First-principles data

PET-OMat-S (machine-learned potential) gives cubic NiTi2 (space group Fm-3m, No. 225) an aggregate compressional wave velocity VP of 5.024 km/s, a polycrystalline transverse sound velocity of 1.429 km/s and a θD from elastic constants of 190.1 K.
When LuAl2 (Fd-3m) is measured, the Debye temperature is 384 K (MgCu2 type, calorimetric, specific heat). SevenNet-l3i5 (machine-learned potential) predicts that cubic Laves phase LuAl2 (space group Fd-3m) has an aggregate compressional wave velocity VP of 4.520 km/s, a polycrystalline transverse sound velocity of 2.390 km/s and a θD from elastic constants of 295.9 K.
Experiment gives SnS (Pnma) a longitudinal speed of sound of 3715 m/s (ultrasonic pulse echo) and a transverse speed of sound of 1701 m/s (ultrasonic pulse echo). Experiment gives SnS (phase not stated) a Debye temperature of 270 K (80 K). rev-vdW-DF2 predicts that hexagonal SnS (space group P6_3/mmc, No. 194) has an aggregate compressional wave velocity VP of 3.929 km/s, a polycrystalline transverse sound velocity of 2.045 km/s and a θD from elastic constants of 233.4 K.
Experiment gives Ge (Fd-3m) a longitudinal speed of sound of 5400 m/s (low frequency) and a transverse speed of sound of 3.1 km/s (293 K). Experiment gives Ge (phase not stated) a Debye temperature of 374 K (listed as high-temperature value). GFN1-xTB (tight binding) predicts that Ge-IV has an aggregate compressional wave velocity VP of 4.496 km/s, a polycrystalline transverse sound velocity of 2.514 km/s and a θD from elastic constants of 294.9 K.
MACE-MPA-0 (machine-learned potential) predicts that cubic Ti3AuC (space group Pm-3m, No. 221) has an aggregate compressional wave velocity VP of 5.795 km/s, a polycrystalline transverse sound velocity of 2.995 km/s and a θD from elastic constants of 410.9 K.
PET-MAD-S 1.6 (machine-learned potential) predicts that cubic Mg3GaC (space group Pm-3m, No. 221) has an aggregate compressional wave velocity VP of 6.313 km/s, a polycrystalline transverse sound velocity of 3.509 km/s and a θD from elastic constants of 455.4 K.
DFT-PBEsol predicts that CsBiO3 (space group Pm-3m) has an aggregate compressional wave velocity VP of 4.709 km/s, a polycrystalline transverse sound velocity of 2.871 km/s and a θD from elastic constants of 372.4 K.
PET-OMAD-S (machine-learned potential) gives cubic Ru3Pt (space group Pm-3m, No. 221) an aggregate compressional wave velocity VP of 6.189 km/s, a polycrystalline transverse sound velocity of 3.654 km/s and a θD from elastic constants of 503.7 K.
MACE-MPA-0 (machine-learned potential) predicts that cubic TiNbCu4 (space group F-43m, No. 216) has an aggregate compressional wave velocity VP of 5.305 km/s, a polycrystalline transverse sound velocity of 2.685 km/s and a θD from elastic constants of 372.4 K.
PBE+D3 gives cubic Ga4SbAs3 (space group P-43m, No. 215) (on the lattice of In4SbAs3) (remark: doubtful: the k-mesh, or the interpolation on it, may be too coarse) an aggregate compressional wave velocity VP of 3.509 km/s, a polycrystalline transverse sound velocity of 2.446 km/s and a θD from elastic constants of 252.2 K.
MACE-MPA-0 (machine-learned potential) gives Lu2Si2O7 (space group Fd-3m) an aggregate compressional wave velocity VP of 6.967 km/s, a polycrystalline transverse sound velocity of 3.892 km/s and a θD from elastic constants of 601.0 K.
In experiments on Ag (Fm-3m), the longitudinal speed of sound is 3.65 km/s (isotropic), the transverse speed of sound is 1610 m/s, or 1.61 km/s (298 K) and the Debye temperature is 214 K (from elastic constants). EAM (force field) predicts that Ag has an aggregate compressional wave velocity VP of 3.820 km/s, a polycrystalline transverse sound velocity of 1.871 km/s and a θD from elastic constants of 242.8 K.
DFT-r2SCAN gives monoclinic InGaAlAs3 (space group Cm, No. 8) an aggregate compressional wave velocity VP of 4.952 km/s, a polycrystalline transverse sound velocity of 2.830 km/s and a θD from elastic constants of 322.2 K.
As measured, Cu (Fm-3m) has a longitudinal speed of sound of 4660 m/s, or 4.66 km/s (sheet, grade M-1, acoustic wave velocities), a transverse speed of sound of 2325 m/s (298 K, annealed) and a Debye temperature of 315 K (3-layer polytype, calorimetric, Debye curve matched to heat capacity at half of 3R). WC gives Cu (remark: doubtful) an aggregate compressional wave velocity VP of 5.265 km/s, a polycrystalline transverse sound velocity of 2.513 km/s and a θD from elastic constants of 374.2 K.
When Ni (Fm-3m) is measured, the longitudinal speed of sound is 5.6 km/s (isotropic), the transverse speed of sound is 2990 m/s and the Debye temperature is 375 K (fcc, mean value). MEAM (force field) predicts that Ni has an aggregate compressional wave velocity VP of 5.913 km/s, a polycrystalline transverse sound velocity of 3.229 km/s and a θD from elastic constants of 483.4 K.
Measurements on SrSi2 (P4332) find a Debye temperature of 380 K (polycrystal, from elastic constants, quoted from Hashimoto et al.). DFT-PBEsol gives cubic SrSi2 (space group P4_332, No. 212) an aggregate compressional wave velocity VP of 5.504 km/s, a polycrystalline transverse sound velocity of 3.022 km/s and a θD from elastic constants of 353.7 K.
SevenNet-0 (machine-learned potential) gives cubic NiAg3 (space group Pm-3m, No. 221) an aggregate compressional wave velocity VP of 3.504 km/s, a polycrystalline transverse sound velocity of 1.517 km/s and a θD from elastic constants of 201.6 K.
In the lab, PbSe (Fm-3m) shows a longitudinal speed of sound of 3200 m/s (300 K, ultrasonic pulse-echo), a transverse speed of sound of 1760 m/s, or 1.76 km/s (NaCl type) and a Debye temperature of 138 K (200 K, calorimetric). PET-OMat-S (machine-learned potential) predicts that clausthalite (PbSe) has an aggregate compressional wave velocity VP of 3.027 km/s, a polycrystalline transverse sound velocity of 1.686 km/s and a θD from elastic constants of 179.8 K.
PET-OMat-S (machine-learned potential) predicts that cubic MnTe2 (space group Pa-3, No. 205) has an aggregate compressional wave velocity VP of 4.045 km/s, a polycrystalline transverse sound velocity of 2.518 km/s and a θD from elastic constants of 297.4 K.
PET-OMat-S (machine-learned potential) gives Ta3TiB4 (space group Pm-3m) an aggregate compressional wave velocity VP of 5.999 km/s, a polycrystalline transverse sound velocity of 3.390 km/s and a θD from elastic constants of 490.4 K.
Experiment gives MgO (Fm-3m) a transverse speed of sound of 6.041 km/s. Experiment gives MgO (periclase, Fm-3m) a Debye temperature of 946 K (single crystal). Experiment gives MgO (rock salt, Fm-3m) a longitudinal speed of sound of 9.707 km/s (300 K, Hill average of single-crystal elastic constants, ultrasonic pulse). MACE-MPA-0 (machine-learned potential) predicts that cubic MgO (space group F-43m, No. 216) has an aggregate compressional wave velocity VP of 8.141 km/s, a polycrystalline transverse sound velocity of 4.320 km/s and a θD from elastic constants of 624.4 K.
When unstrained TiN (B1, Fm-3m) is measured, the Debye temperature is 636 K (calorimetric, computed per mole of metal atoms, not per mole of all atoms, low-temperature specific heat). MACE-MPA-0 (machine-learned potential) gives TiN (on the lattice of ZrN) an aggregate compressional wave velocity VP of 6.468 km/s, a polycrystalline transverse sound velocity of 3.848 km/s and a θD from elastic constants of 550.4 K.
PET-OMat-S (machine-learned potential) predicts that CaGa2 (space group Fd-3m) has an aggregate compressional wave velocity VP of 4.414 km/s, a polycrystalline transverse sound velocity of 2.809 km/s and a θD from elastic constants of 331.9 K.
DFT-PBEsol predicts that cubic Sc3BBi (space group Pm-3m, No. 221) (remark: doubtful: differences from other cells or methods may come from unequal k-meshes, smearings or other settings) has an aggregate compressional wave velocity VP of 5.408 km/s, a polycrystalline transverse sound velocity of 3.357 km/s and a θD from elastic constants of 407.1 K.
DFT-PBEsol gives tetragonal KMgSb (space group P4/nmm, No. 129) (on the lattice of KMgBi) (remark: doubtful) an aggregate compressional wave velocity VP of 3.404 km/s, a polycrystalline transverse sound velocity of 2.095 km/s and a θD from elastic constants of 214.9 K.
SevenNet-l3i5+D3(BJ) (machine-learned potential) gives cubic Ca4Al6O12S (space group I-43m, No. 217) an aggregate compressional wave velocity VP of 7.307 km/s, a polycrystalline transverse sound velocity of 3.457 km/s and a θD from elastic constants of 459.1 K.
PET-OMat-S (machine-learned potential) gives cubic PdAu3 (space group Pm-3m, No. 221) (on the lattice of NiAu3) an aggregate compressional wave velocity VP of 3.753 km/s, a polycrystalline transverse sound velocity of 1.416 km/s and a θD from elastic constants of 189.2 K.
PET-OMat-S (machine-learned potential) gives C15 CaPd2 (space group Fd-3m, No. 227) an aggregate compressional wave velocity VP of 4.363 km/s, a polycrystalline transverse sound velocity of 2.221 km/s and a θD from elastic constants of 276.1 K.
PET-OMat-S (machine-learned potential) gives Sc3InB (space group Pm-3m) (on the lattice of Sc3InN) an aggregate compressional wave velocity VP of 6.469 km/s, a polycrystalline transverse sound velocity of 3.571 km/s and a θD from elastic constants of 453.0 K.
CHGNet 0.3.0 (machine-learned potential) gives cubic Mg3Tm (space group Pm-3m, No. 221) an aggregate compressional wave velocity VP of 3.688 km/s, a polycrystalline transverse sound velocity of 1.745 km/s and a θD from elastic constants of 200.3 K.
GFN1-xTB (tight binding) predicts that monoclinic B4N3P (space group Cm, No. 8) has an aggregate compressional wave velocity VP of 13.58 km/s, a polycrystalline transverse sound velocity of 8.488 km/s and a θD from elastic constants of 1427 K.
MACE-MPA-0 (machine-learned potential) gives cubic KBaPbNbO6 (space group F-43m, No. 216) an aggregate compressional wave velocity VP of 5.934 km/s, a polycrystalline transverse sound velocity of 3.390 km/s and a θD from elastic constants of 455.0 K.